Formula	Symmetry	lab value	Theory	Polycrystalline shear wave velocity [km s⁻¹]	Debye temperature from elastic wave velocities [K]
Cs₄AuIBrCl	P2/m, #10	-	PBEsol	1.107	102.2
Sr₃Ca₅N₄F₄	Cm, #8	-	PBEsol	3.106	403.1
Cs₂Mg₂SnTe₄	C2/m, #12	-	HSE06	1.598	156.3
Cu4Zn2Sn2Se7S	P1	-	PET-MAD-S 1.6+D3(BJ) (machine-learned potential)	2.080	246.6
Sr₂SnS₃Se	Ama2, #40	-	PBEsol	1.856	205.5
Cd4Zn2Se3STe2	C2	-	Stillinger-Weber (force field)	2.125	234.8
CuAgGa₄As₂Te₄	C222, #21	-	vdW-DF2	1.859	197.3
Ca₆Ni₃PdRh₂	Immm, #71	-	PET-OMat-S (machine-learned potential)	1.732	213.2
Sc₅TiIn₂N₂	I4/mmm, #139	-	PET-OMat-S (machine-learned potential)	4.000	508.1
CoAl₂	P4/mmm, #123	-	PBEsol	4.296	581.5
Zr2Co	I4/mmm	Zr2Co (I4/mcm): Debye temperature 260 K (polycrystal, calorimetric, T^3 term of low-temperature specific heat at 9 T); Zr2Co (tetragonal CuAl2-type, I4/mcm): transverse speed of sound 1.736 km/s (300 K, ultrasonic sound velocity)	HSE06	3.031	375.3
Cu3Co4Ge2	P-3m1	-	PBEsol	2.737	409.8
LaLu3Se4F4	Imm2	-	PBEsol	2.445	310.3
SnGeSi₂O₈	Cmmm, #65	-	PBEsol	5.093	801.6
RbPBr6	C2/m	-	r2SCAN	1.009	103.2
Pd10CoNi	I4/mmm	-	PBEsol	2.476	343.9